DFT results

According to DFT-HSE06, an I-for-Se substitution (site 4 of 4) in monoclinic Pb5Se7Sn2 (space group C2/m) (1 in every 14 substituted) has a calculated widest gap near the Fermi level of 0.386 eV and a calculated gap between filled and empty levels of 0.000 eV. According to B3PW91, a Se-for-S substitution (site 3 of 3) in orthorhombic AgBHg2S4 (space group Pmn2_1) (1 in every 16 substituted) has a calculated widest gap near the Fermi level of 1.889 eV and a calculated gap between filled and empty levels of 1.889 eV. According to HSEsol, Au substituting for Ga in alpha-Ga2O3 (space group R-3c) (6.25% Au) has a calculated widest gap near the Fermi level of 2.378 eV, a calculated gap between filled and empty levels of 2.378 eV, a net spin moment of the cell of 2 μB and a largest spin moment on one atom of 0.956 μB. In experiments on undoped Ga2O3 (α, corundum, R-3c), the band gap is 5.1 eV. At the DD-r2SCANH level, a Fe-for-Ru substitution in rhombohedral F6NaRu (space group R-3) (1 in every 4 substituted) (remark: doubtful) shows a calculated widest gap near the Fermi level of 5.827 eV. At the r2SCAN50 level, a neutral vacancy on the Zn sublattice (site 4 of 5) in monoclinic ordered Mg0.125Zn0.875S0.125Se0.875 (space group Cm) (supercell of 32 atoms) (remark: doubtful: a hybrid seldom loses a moment, so this one has probably kept a false state from its start) shows a calculated widest gap near the Fermi level of 3.727 eV, a calculated gap between filled and empty levels of 0.000 eV, a net spin moment of the cell of 0.000 μB and a largest spin moment on one atom of 0.000 μB. According to TPSSh, a neutral vacancy on the Se sublattice (site 2 of 3) in hexagonal ordered W0.75Mo0.25S0.5Se1.5 (space group P-6m2) (supercell of 36 atoms) has a calculated widest gap near the Fermi level of 0.786 eV and a calculated gap between filled and empty levels of 0.786 eV. At the DFT-HSE06 level, a neutral Se-on-Pb antisite defect (next to 4 S and 2 Se) in orthorhombic ordered PbS0.75Se0.25 (space group Fmm2) (supercell of 32 atoms) shows a calculated widest gap near the Fermi level of 0.620 eV and a calculated gap between filled and empty levels of 0.620 eV. According to DFT-PBEsol, a Sb-for-P substitution (site 1 of 2) in rhombohedral AsGa7P6 (space group R3) (1 in every 12 substituted) has a calculated widest gap near the Fermi level of 1.219 eV and a calculated gap between filled and empty levels of 1.219 eV. At the DFT-HSE06 level, a Ca-for-Ta substitution in rhombohedral Ba2LaO6Ta (space group R-3) (1 in every 4 substituted) shows a calculated widest gap near the Fermi level of 3.388 eV, a calculated gap between filled and empty levels of 1.079 eV, a net spin moment of the cell of 3 μB and a largest spin moment on one atom of 0.455 μB. At the DD-RSH-CAM level, a Te-for-Se substitution in tetragonal Cl5Cs2NbSe (space group I4mm) (1 in every 4 substituted) shows a calculated widest gap near the Fermi level of 3.634 eV and a calculated gap between filled and empty levels of 3.634 eV. According to r2SCAN+D3(BJ), a Cl-for-Se substitution (5-fold site) in triclinic RbSSe2Sn (space group P-1) (1 in every 12 substituted) has a calculated widest gap near the Fermi level of 1.260 eV and a calculated gap between filled and empty levels of 0.000 eV. According to HISS, monoclinic Ba2HfTe4 (space group P2_1/m) has a calculated widest gap near the Fermi level of 2.531 eV and a calculated gap between filled and empty levels of 2.531 eV. At the HISS level, tetragonal ordered Cd0.125Hg0.75Zn0.125S (space group P-42m) shows a calculated widest gap near the Fermi level of 1.305 eV and a calculated gap between filled and empty levels of 1.305 eV. According to HISS, α-Ga4GeO8 (space group C2/m) has a calculated widest gap near the Fermi level of 5.638 eV and a calculated gap between filled and empty levels of 5.638 eV. At the DD-RSH-CAM level, monoclinic K3SiTe3 (space group C2/m) shows a calculated widest gap near the Fermi level of 3.277 eV and a calculated gap between filled and empty levels of 3.277 eV. According to DFT-PBEsol, rhombohedral Al2CNOSc (space group R-3m) has a calculated widest gap near the Fermi level of 0.225 eV and a calculated gap between filled and empty levels of 0.225 eV. According to r2SCAN+D3(BJ)-ATM, a Mg-for-Lu substitution in scheelite-type LuO4P (1 in every 4 substituted) has a calculated widest gap near the Fermi level of 6.625 eV and a calculated gap between filled and empty levels of 0.000 eV. In the lab, undoped LuO4P (I41/amd) shows a band gap of 8.27 eV (approximate value). According to MVS, As substituting for Se in MgSe (space group P42/mnm) (1 in 16) has a calculated widest gap near the Fermi level of 2.332 eV and a calculated gap between filled and empty levels of 1.145 eV. In the lab, undoped MgSe (zinc blende, F-43m) shows a band gap of 4.05 eV (300 K). According to DFT-PBEsol, orthorhombic CuFrO (space group Cmcm) has a calculated widest gap near the Fermi level of 0.812 eV and a calculated gap between filled and empty levels of 0.812 eV. According to r2SCAN+D3(BJ)-ATM+SOC, a Ge-for-As substitution in triclinic As2In6P3Sb (space group P1) (1 in every 6 substituted) has a calculated widest gap near the Fermi level of 0.202 eV and a calculated gap between filled and empty levels of 0.000 eV. According to HSE06+D3, trigonal ordered Hf0.8Zr0.2S1.8Se0.2 (space group P3m1) has a calculated widest gap near the Fermi level of 1.154 eV and a calculated gap between filled and empty levels of 1.154 eV. At the DFT-HSE06 level, a neutral Ga-on-As antisite defect (site 6 of 6) in rhombohedral Al6As6GaSb (space group R3m) (supercell of 42 atoms) (remark: doubtful: the moment doesn't fit the electron count, so bands are partly filled on this k-mesh) shows a calculated widest gap near the Fermi level of 0.312 eV, a calculated gap between filled and empty levels of 0.000 eV, a net spin moment of the cell of 1 μB and a largest spin moment on one atom of 0.105 μB. According to DD-RSH-CAM, a neutral O vacancy (2-fold site) in PbVO3Cl (space group Pnma) (48-atom cell) (remark: doubtful) has a calculated widest gap near the Fermi level of 3.550 eV. In experiments on undoped PbVO3Cl (Pnma), the band gap is 2.25 eV (powder, diffuse reflectance). At the DFT (LDA) level, a neutral vacancy on the Ga sublattice (site 3 of 3) in monoclinic Ga2InP3 (space group P2) (supercell of 24 atoms) shows a calculated widest gap near the Fermi level of 0.767 eV and a calculated gap between filled and empty levels of 0.000 eV. According to r2SCAN0, orthorhombic O3Sr2Zn (space group Immm) has a calculated widest gap near the Fermi level of 3.397 eV and a calculated gap between filled and empty levels of 3.397 eV. At the DFT-r2SCAN level, a neutral O interstitial in SrCaHf2O6 (space group Imm2) (30-atom cell) shows a calculated widest gap near the Fermi level of 4.561 eV and a calculated gap between filled and empty levels of 4.561 eV. At the M05 level, a neutral H interstitial in Ta2VO6 (space group P-31m) (27-atom cell) shows a calculated widest gap near the Fermi level of 2.275 eV, a calculated gap between filled and empty levels of 2.275 eV, a net spin moment of the cell of 8 μB and a largest spin moment on one atom of 2.557 μB. According to DFT-PBEsol, an Ag-for-Cd substitution in orthorhombic CdGe2O7Sn (space group Imma) (1 in every 4 substituted) (remark: doubtful: the cell's symmetry or starting geometry may have kept it from a lower structure) has a calculated widest gap near the Fermi level of 0.298 eV and a calculated gap between filled and empty levels of 0.298 eV. According to DD-PBE0, S substituting for Se in chalcopyrite CuGaSe2 (space group I-42d) (1 in 16) has a calculated widest gap near the Fermi level of 0.942 eV and a calculated gap between filled and empty levels of 0.942 eV. When undoped CuGaSe2 (I-42d) is measured, the band gap is 1.7 eV (experimental value quoted from Samanta). According to HISS, Sb substituting for Ge in MnGeN2 (space group Pna21) (1 in 8) (remark: doubtful: the run may have ended in a false, metastable or unconverged electronic or spin state) has a calculated widest gap near the Fermi level of 1.725 eV and a calculated gap between filled and empty levels of 0.935 eV. Experimentally, undoped MnGeN2 (Pna21) has a band gap of 2.5 eV (powder, diffuse reflectance). At the DFT-HSE06 level, a neutral vacancy on the Sr sublattice in tetragonal F2MnSr2Te2 (space group P-4m2) (supercell of 28 atoms) shows a calculated widest gap near the Fermi level of 2.172 eV, a calculated gap between filled and empty levels of 0.000 eV, a net spin moment of the cell of 0.000 μB and a largest spin moment on one atom of 4.418 μB. According to CAM-B3LYP, a Sb-for-Se substitution (site 2 of 4) in triclinic AgBSe2 (space group P1) (1 in every 16 substituted) has a calculated widest gap near the Fermi level of 3.645 eV, a calculated gap between filled and empty levels of 3.645 eV and a net spin moment of the cell of 1 μB.